compound; space group; case; lab value; functional; remark; result
ordered VSi1.5Ge0.5; Amm2, No. 38; -; -; PET-OMAD-S (machine-learned potential); without LO-TO splitting; highest phonon wavenumber at q = 0 (without LO–TO splitting) 383 cm⁻¹
Sc2H3P3O9; P63/m, No. 176; (0001) biaxial strain, ε = +3.6%; -; SevenNet-0 (machine-learned potential); -; "energy difference ΔE with respect to the unstrained lattice 4.439 meV atom⁻¹; mean biaxial stress (tension positive) 1.088 GPa"
NiAs-type zirconium monotelluride; P63/mmc, No. 194; -; -; revTPSS; doubtful; avg. Fermi velocity vF 3.618 10⁵ m/s
ordered InAs0.25Sb0.75; P-43m, No. 215; -; -; r2SCAN; -; mean atomic volume 33.5 Å3/atom
PtMnCsF5; Imma, No. 74; -; -; PBE+U; -; magnetic moment per atom 0.00 μ_B/atom
rock-salt GaN; Fm-3m; -; GaN (wurtzite, P63mc): band gap 3.4 eV (at Γ); HSE06+D3(BJ); -; calculated band gap 1.61 eV
TaTiSi4; F222, No. 22; +1.5% uniaxial deformation along [100]; -; LAK; -; DOS within ~0.2 eV of EF 0.234 states/eV per atom
ordered Ga0.5Al0.5P0.25As0.75; Cm, No. 8; +2% [100] uniaxial strain, lateral dimensions fixed; -; PBEsol; -; "mean nearest-neighbor separation 2.425 angstrom; distance from phosphorus to the closest atom in its first coordination shell 2.390 angstrom; longest P–X distance (X = first-shell neighbor) 2.405 angstrom"
Zr2CN; P4/mmm, No. 123; -; -; PBE; -; bulk modulus B 237 GPa
tetragonal molybdenum digermanide; -; pressure: 3 GPa; -; PET-OMAD-S (machine-learned potential); -; lowest zone-centre optic mode frequency (negative when imaginary) 194.6 cm⁻¹
ordered AlP0.5As0.5; C2, No. 5; -; -; MS2; -; calculated direct band gap 1.868 eV
InBiSb4Te9; -; two-dimensional crystal, biaxially strained in plane by +0.8%; -; PBEsol; -; calculated band gap 0.43 eV
Ba2ScTaS6; R-3; -; -; PET-OMat-S (machine-learned potential); -; mean atomic volume 24.3 Å3/atom
HfMoN2; P-3m1; -; -; MACE-MPA-0 (machine-learned potential); without LO-TO splitting; highest phonon wavenumber at q = 0 (without LO–TO splitting) 471 cm⁻¹
Ti2YLaO6; P4/mmm, No. 123; lattice fixed to that of LaYSc2O6; -; r2SCAN; -; DOS within ~0.2 eV of EF 0.482 states/eV per atom
WTiO4; Cmmm; -; -; PET-OMAD-S (machine-learned potential); without LO-TO splitting; highest phonon wavenumber at q = 0 (without LO–TO splitting) 694 cm⁻¹
IrCo3; Pmm2, No. 25; -; -; LDA; -; magnetic moment per atom 1.03 μ_B/atom
AgLiBi2O6; R3; -; -; PBEsol+D3(BJ); -; heat of formation -0.99 eV atom⁻¹
RuWSi; P-62m, No. 189; -; -; PET-OMat-S (machine-learned potential); -; stiffness matrix element C44 101.8 GPa
IrCoSi2; Pmn21; -; -; PBE; -; "ρ_calc 9.743 g/cm³; mean nearest-neighbor separation 2.334 angstrom; length of lattice vector a 3.080 angstrom; length of lattice vector b 5.458 angstrom; c-axis length 6.230 angstrom; average of the 10 shortest interatomic distances from the Co site 2.591 angstrom"
AlSc2YN4; Cccm, No. 66; -; -; r2SCAN; -; heat of formation -1.77 eV atom⁻¹
Al4TaTi; Amm2, No. 38; -; -; PW91; -; DOS within ~0.2 eV of EF 0.415 states/eV per atom
CoNaCs2F6; R-3m, No. 166; +1% biaxial strain in (0001), no Poisson relaxation; -; PBEsol; -; "largest atomic spin magnetic moment 2.988 μB; energy difference ΔE with respect to the unstrained lattice 0.886 meV atom⁻¹; mean biaxial stress (tension positive) 0.787 GPa"
wurtzite zinc selenide; P63mc, No. 186; (0001) biaxial strain, ε = +2%; unstrained ZnSe (zinc blende, F-43m): highest zone-centre phonon 205 cm⁻¹ (powder, 300 K, Raman scattering); PBE; without LO-TO splitting; highest phonon wavenumber at q = 0 (without LO–TO splitting) 201 cm⁻¹